Calculated properties

| compound | space group | system | experiment | method | volume per atom [A^3/atom] |
|---|---|---|---|---|---|
| Ta2VN3 | P-6 | - | - | vdW-DF2 | 11.6 |
| B2 AlRu | - | - | volume = 13.39 Å³/atom (diffraction) | TPSS | 13.4 |
| SrCo2P2 | I4/mmm | +1.6% uniaxial strain along [001] | unstrained SrCo2P2 (I4/mmm): volume = 16.71 Å³/atom (diffraction) | CHGNet 0.3.0 (machine-learned potential) | 16.6 |
| ordered Ta₀.₅Nb₀.₅P | Imm2, no. 44 | - | - | WC | 15.6 |
| Ca2 O6 Ta1 Zr1 | P4/mmm, no. 123 | - | - | MACE-MPA-0 (machine-learned potential) | 13.7 |
| Bi1 F3 | P6₃/mmc, no. 194 | - | Bi1 F3 (Fm-3m): volume = 12.09 Å³/atom (295 K, diffraction) | PBE | 13.4 |
| Nb1 O6 Zr2 | I4/mmm, no. 139 | under biaxial strain of +1.2% in the (110) plane | - | PBEsol | 10.8 |
| Al1 Co1 Ru1 | Cmcm, no. 63 | under biaxial strain of +3% in the (001) plane | - | PBEsol | 13.0 |